With HSE12s, we obtain for Mg$_4$Pd$_3$Cu (space group No. 47) a near-Fermi-level density of states (DOS, window half-width ≈ 0.4 eV) of 0.296 states/eV per atom.
With r²SCAN+D3(BJ), we obtain for Nb$_2$Mo$_3$Se$_{10}$ (space group No. 8) a formation enthalpy of -0.8 eV atom⁻¹.
Calculations on BaYFeNiO$_5$ (space group No. 99) with DFT-PBEsol (remark: doubtful) yield an optical reflectivity at a wavelength of 589 nm of 34.30 %, a real part of the complex refractive index at 589 nm of 1.579, an extinction coefficient k at 589 nm of 1.721, a real part of the complex refractive index at 193 nm of 2.174 and an extinction coefficient k at 193 nm of 0.739.
Calculations on BiS$_2$ (space group No. 12) (+1.6% uniaxial strain along [001], other dimensions held) with r²SCAN+D3(BJ) yield an energy relative to the unstrained structure of 0.908 meV/atom and a uniaxial stress (tension positive) of 0.828 GPa.
Calculations on C$_{28}$H$_{14}$Br$_2$N$_4$ (space group No. 2) with rVV10 (remark: without LO-TO splitting) yield a top zone-centre optical mode of 3122 cm-1.
With DFT (LDA), we obtain for W2CoPt2Si4 (space group P3m1) (on the lattice of W2CoNi2Si4) a calculated E$_{gap}$ of 0.0 eV.
With optB88-vdW, we obtain for ordered Ta$_{0.6}$Nb$_{0.4}$C (space group No. 71) (+1.5% biaxial strain in the (010) plane) a calculated E$_{gap}$ of 0.0 eV.
Calculations on Bi$_6$S$_2$Te$_7$ (space group No. 12) with rev-vdW-DF2 (remark: doubtful: the gap is so narrow that the bands may be inverted) yield a CBM effective mass of 0.14 m₀.
Calculations on Na$_3$AlF$_6$ (space group No. 139) (at 15 GPa) with DFT-HSE06 yield a calculated min. direct gap of 7.973 eV.
With PET-OMat-S (machine-learned potential), we obtain for AlNb$_4$Mo$_5$ (space group No. 123) a wavenumber of the lowest-lying optical phonon at the Brillouin zone centre (negative if imaginary) of 44.95 cm-1.
Calculations on Nb (space group Im-3m) with HISS yield a K$_0$ of 189 GPa. When Nb (Im-3m) is measured, the bulk modulus is 170.2 GPa (bcc).
With DFT-HSE06, we obtain for ordered Cd$_{0.6}$Zn$_{0.4}$Te (space group No. 8) (+1.6% biaxial strain in the (100) plane, other dimensions held) (remark: doubtful: the k-mesh, or the interpolation on it, may be too coarse) a calculated min. direct gap of 1.564 eV. In the lab, Cd0.6Zn0.4Te (alloy, F-43m) shows a band gap of 1.84 eV (film, 4.5 K, exciton photoluminescence plus binding energy).
With DFT-PBEsol, we obtain for ZrCo$_2$Ge$_3$ (space group No. 139) (-2% biaxial strain in the (001) plane) a near-Fermi-level density of states (DOS, window half-width ≈ 0.4 eV) of 0.663 states/eV per atom, an energy relative to the unstrained structure of 9.477 meV/atom and a mean biaxial stress (tension positive) of -4.745 GPa.
With vdW-DF-cx, we obtain for NiZn2Al (space group P63/mmc) a near-Fermi-level density of states (DOS, window half-width ≈ 0.2 eV) of 0.249 states/eV per atom.
Calculations on ScPd$_6$Sb (space group No. 123) (+1.2% biaxial strain in the (100) plane) with v2-sregTM yield a near-Fermi-level density of states (DOS, window half-width ≈ 0.2 eV) of 0.357 states/eV per atom.
With PET-OMat-S (machine-learned potential), we obtain for Mo$_2$IrPt$_5$ (space group No. 38) (+2% biaxial strain in the (001) plane) an atomic volume of 16 Å3/atom.